Computed values

When Bi2Sb6SeSTe10 (space group Pm, no. 6) is calculated with PBE+D3(BJ), the volume is 30.8 Å³/atom.
As measured, PbWO4 (I41/a) has a formation enthalpy of -1121 kJ/mol (298 K, Kubaschewski's thermochemical tables). When scheelite-type lead(II) tungstate is calculated with DFT-LDA (remark: doubtful: it includes the strain energy of another functional's geometry), the energy of formation is -2.20 eV/atom.
We ran SCAN on LiAg2 (space group P-3m1, no. 164) and found that its volume is 16.3 Å³/atom.
When Sc2InAlN4 (space group Pmmm) is calculated with GGA-PBEsol, the mean electron mass is 0.26 m_e.